With DFT-LDA, we obtain for Ge3Si3N8 [Imm2, orthorhombic] (+2% biaxial strain in the (001) plane, other dimensions held) a calculated minimum direct band gap of 1.802 eV.
Calculations on WSnO5 [Pm, monoclinic] (+4.5% shear strain between [001] and [010]) with HSE06@PBE (remark: doubtful: the cells may differ in a second way, such as a distortion that only some of them made, so their differences needn't come from the stated change) yield a calculated minimum direct band gap of 2.999 eV.
Calculations on Zn3CaS4 [P3m1, trigonal] with HSE06@PBE yield a calculated minimum direct band gap of 3.157 eV.
With r2SCAN meta-GGA, we obtain for Sc2GaN3 [P-3m1] a calculated minimum direct band gap of 1.747 eV.
Calculations on epsilon-indium monoselenide (+1% biaxial strain in the (0001) plane) with B3PW91 yield a calculated minimum direct band gap of 1.148 eV. When unstrained InSe (P-6m2) is measured, the band gap is 1.31 eV (4 K, near-band-edge photoluminescence peak).
Calculations on zirconium silicate [P63mc, hexagonal] (+3% biaxial strain in the (0001) plane) with LAK yield a calculated minimum direct band gap of 4.884 eV.
With HSE06@PBE, we obtain for Li2NaF3 [I4/mmm, tetragonal] (-1% uniaxial strain along [001]) a calculated minimum direct band gap of 9.515 eV.
With HSE06 hybrid DFT, we obtain for HgCd2S2Se [P3m1, trigonal] (+0.8% biaxial strain in the (0001) plane) a calculated minimum direct band gap of 0.869 eV.